Computed values

When tetragonal CdSnS2 in No. 99 (at 1 GPa) is calculated with rev-vdW-DF2, the lattice constant a is 5.000 Å, the c lattice constant is 3.744 Å, the calculated density is 5.239 g/cm3 and the mean nearest-neighbour distance is 2.642 Å.
When monoclinic lithium carbonate in No. 12 is calculated with HSE06@PBE, the calculated minimum vertical band gap is 6.641 eV. In the lab, Li2CO3 (C2/c) shows an optical gap of 7.5 eV (roughly, between 7.1 and 7.6 eV by the onset's assumed shape, at 295 K, by reflection electron energy loss spectroscopy).
When cubic BST50 in No. 225 (+1.5% biaxial strain in the (110) plane, other dimensions held) is calculated with PBE, the mean nearest-neighbour distance is 2.175 Å, the shortest bond length from Sr to its first coordination sphere is 2.821 Å and the distance from Sr to its farthest first-shell neighbor is 2.863 Å.
We ran LDA on K2WF4Cl2 in P4/mmm and found that its DOS near E_F (about ±0.2 eV) is 0.897 states/eV per atom.
When BaIr2Bi2 in I4/mmm is calculated with PET-MAD-S 1.6 (machine-learned potential), the average volume per atom is 26.7 A^3/atom.
We ran BLYP on a 2D form of germanium and found that its DOS near E_F (about ±0.2 eV) is 0.258 states/eV per atom.
When MnFe2Ni9 in P4/mmm (+2.25% biaxial strain in the (001) plane, other dimensions held) is calculated with MEAM (force field), the strain energy per atom is 13.48 meV per atom and the mean biaxial stress (tension positive) is 8.067 GPa.
When cubic Mg3ZnO4 in No. 221 (+1% biaxial strain in the (001) plane) is calculated with PBE, the strain energy per atom is 1.485 meV per atom and the mean biaxial stress (tension positive) is 2.619 GPa.